Simulation summary

PtPu in Pm$\bar{3}$m by PBEsol+SOC -> magnetic moment per atom 2.46 Bohr magnetons per atom; vs experiment: PtPu (Cmcm): saturation moment per atom 0.11 μB (magnetisation)
MnFe3Ni8 in Fmmm by EV93 -> magnetic moment per atom 1.38 Bohr magnetons per atom
LaMn2Al5 in I4/mmm, on the lattice of HfMn2Al5 by DFT-PBEsol -> magnetic moment per atom 0.00 Bohr magnetons per atom
Ga$_{6}$Zn$_{6}$Cr in C2/m by v2-sregTM -> magnetic moment per atom 0.23 Bohr magnetons per atom
TmKS$_{2}$ in R$\bar{3}$m by LDA+U (remark: doubtful: the run may have ended in a false, metastable or unconverged electronic or spin state) -> magnetic moment per atom 0.45 Bohr magnetons per atom
NiK$_{3}$O$_{2}$ in P4$_{2}$/mnm by WC -> magnetic moment per atom 0.17 Bohr magnetons per atom
MnNi2P in P4/mmm by DFT-r2SCAN -> magnetic moment per atom 0.00 Bohr magnetons per atom
rhombohedral BFO in R3c, +1% biaxial strain in the (11-20) plane by WC -> magnetic moment per atom 0.00 Bohr magnetons per atom; vs experiment: BiFeO3 (perovskite): saturation moment per atom 0.01 μB (in a saturating field, 5 K, weak ferromagnetism of canted antiferromagnet, epitaxial film, SQUID magnetometry)
FePdSrAs$_{2}$ in F222 by DFT (LDA) -> magnetic moment per atom 0.00 Bohr magnetons per atom
K$_{3}$CrO$_{4}$ (potassium hypochromate) in I$\bar{4}$2m by DFT-r2SCAN -> magnetic moment per atom 0.12 Bohr magnetons per atom
Co2Cu4Al in R3m by DFT-HSE06 -> magnetic moment per atom 0.53 Bohr magnetons per atom
Zn$_{2}$Pu in Fd$\bar{3}$m by DFT-PBEsol -> magnetic moment per atom 1.80 Bohr magnetons per atom
VCuCd2 in P4/mmm by LDA (VWN) (remark: not the ground state) -> magnetic moment per atom 0.44 Bohr magnetons per atom
Pd$_{4}$NiPt$_{5}$ in P4/mmm by DFT-PBEsol -> magnetic moment per atom 0.15 Bohr magnetons per atom
Al$_{2}$CoIr$_{2}$FeTi$_{2}$ in P$\bar{4}$m2 by AM05 -> magnetic moment per atom 0.11 Bohr magnetons per atom
Ag$_{5}$TiMg$_{4}$ in P4/mmm by DFT-PBEsol -> magnetic moment per atom 0.10 Bohr magnetons per atom